DFT results

wurtzite magnesium telluride (P6₃mc, #186), (112̄0) slab, 11.4 Å thick film by DFT-LDA -> electron affinity 3.64 eV
quartz (silicon(IV) oxide) (P3₂21, #154), (0001) slab, 5.5 Å thick film by WC -> electron affinity 4.25 eV; vs observed: SiO2 (amorphous): electron affinity 0.9 eV (300 K, approximate)
WSTe (P6₃mc, #186), 2D form, 2-layer stack by HSEsol (remark: doubtful) -> electron affinity 3.01 eV
β-GaS (P63/mmc), sheet, 4 layers by hybrid DFT (HSE06) -> electron affinity 3.74 eV
ferroelectric LiNbO3 (R3c), (11-20) surface, 5.1 Å film by DFT (PBEsol) -> electron affinity 2.77 eV; vs observed: LiNbO3 (R3c): electron affinity 1.5 eV
tetragonal barium tin tetrafluoride, 2D form, 2-layer stack by PBE+D3(BJ) -> electron affinity 2.12 eV
zinc monoselenide, (110)-oriented slab, approx. thickness 10 Å, S instead of the outermost Se by HSE06@PBE -> electron affinity 3.60 eV
YSc3InN5 (I4mm), (110) surface, 6.9 Å film by DFT (PBE) -> electron affinity 2.63 eV
β-tritin tetranitride, (0001) slab, 6.9 Å thick film by hybrid DFT (HSE06) -> electron affinity 5.36 eV
2H-zinc(II) sulfide, (101̄0) slab, 6.5 Å thick film by DFT-LDA -> electron affinity 3.73 eV; vs observed: ZnS (phase not stated): electron affinity 3.8 eV
Ga₅P₂As₃ (Imm2, #44), (100) slab, 5.9 Å thick film by HSE06@PBE -> electron affinity 4.64 eV
WTeO₆ (R3̄, #148), (101̄0) slab, 5.9 Å thick film by DFT (PBEsol) -> electron affinity 6.59 eV
CdZnS2 (R3m), (11-20) surface, 4.0 Å film by DFT (PBEsol) -> electron affinity 3.75 eV
1T-HfS2 (P-3m1), sheet, 3 layers by PBE+D3(BJ) -> electron affinity 5.21 eV
HfSe2, sheet by TPSS -> electron affinity 4.97 eV
platinum disulphide (P3̄m1, #164), 2D form, 1 layer thick by hybrid DFT (HSE06) -> electron affinity 4.37 eV
Mg5S3Te2 (I-4m2), (100) surface, 6.4 Å film by DFT (PBE) -> electron affinity 3.26 eV
GaAl₂P₃ (P3m1, #156), (112̄0) slab, 7.7 Å thick film by HSE06@PBE -> electron affinity 4.07 eV
tetragonal sodium tetrahydridoborate (P4₂/nmc, #137), (001) slab, 5.8 Å thick film by PBEsol+D3(BJ) -> electron affinity 0.83 eV
Ge₂SiC (P3m1, #156), (112̄0) slab, 7.1 Å thick film by DFT-LDA -> electron affinity 4.40 eV
BaSrO₂ (R3̄m, #166), (112̄0) slab, 9.6 Å thick film by vdW-DF-cx -> electron affinity 0.36 eV
In₃PAsSb (Imm2, #44), (010) slab, 4.4 Å thick film by HSE03 -> electron affinity 3.53 eV
vacancy-ordered double perovskite caesium hexachloroplumbate(IV), (111) slab, 18.8 Å thick film by DFT (PBEsol) -> electron affinity 5.48 eV
dicadmium stannate (Pbam, #55), (010) slab, 14.9 Å thick film by DFT (PBEsol) -> electron affinity 5.37 eV
Ge₃Sn (P3̄m1, #164), (101̄0) slab, H-terminated 3.6 Å slab by DFT (PBE) -> electron affinity 3.60 eV
InBiGaAlSb₄ (I4̄, #82), (100) slab, 12.8 Å thick film by DFT (PBEsol) -> electron affinity 4.31 eV
HgZnS₂ (P6₃mc, #186), (101̄0) slab, 10.2 Å thick film by DFT (PBEsol) -> electron affinity 4.76 eV
TaVMoO₈, 2D form by PW91 (remark: doubtful) -> electron affinity 7.46 eV
In₂NP (P3m1, #156), (112̄0) slab, 7.6 Å thick film by DFT (PBEsol) -> electron affinity 4.60 eV
orthorhombic GeS (Pnma), sheet, 1 layer by LDA+SOC -> electron affinity 3.70 eV; vs observed: GeS (Pnma): electron affinity 4.11 eV (photoemission ionisation energy minus band gap)
2H-gallium monoarsenide, (112̄0) slab, 6.0 Å thick film by HSE06@PBE -> electron affinity 4.25 eV; vs observed: GaAs (cubic, F-43m): electron affinity 4.07 eV
dicopper oxide (Pn3̄m, #224), (111) slab, 4.9 Å thick film by DFT (PBEsol) -> electron affinity 4.47 eV; vs observed: Cu2O (cuprite, Pn-3m): electron affinity 3.1 eV (300 K, approximate)